Simulation summary

Task: estimate the PBEsol result for marcasite-type osmium diantimonide (+2% strain along [100], no Poisson relaxation).
Answer: calculated bandgap 0.26 eV
Experiment gives unstrained OsSb2 (Pnnm) a band gap of 0.21 eV (powder, 298 K, diffuse reflectance).

Q: What does PBE give for Li2GaAlO4 (C2/m) (+2% biaxial strain in the (001) plane, other dimensions held)?
A: The calculated bandgap is 4.28 eV.

Task: estimate the r2SCAN result for MgCoO2 (R-3m).
Answer: calculated bandgap 0.84 eV

Q: What does TPSS give for MgCuW2O8 (P2, No. 3)?
A: The calculated bandgap is 0.00 eV.

Task: estimate the RPBE result for high tridymite (silicon(IV) oxide) (ε_[0001] = +0.8%, uniaxial).
Answer: calculated bandgap 5.81 eV
When unstrained SiO2 (phase not stated) is measured, the band gap is 9.0 eV (indirect).

Task: estimate the r2SCAN+D3(BJ) result for InGaAlN3 (P3m1) (+3.6% uniaxial strain along [0001]).
Answer: calculated bandgap 0.53 eV

Q: What does HSE06@PBE give for Ba2ZnWO6 (Fm-3m) (-1.2% uniaxial strain along [110])?
A: The calculated bandgap is 4.84 eV.

Q: What does TPSS give for In8HfSiO16 (P-1, No. 2) (under an applied pressure of 6 GPa)?
A: The calculated bandgap is 1.55 eV.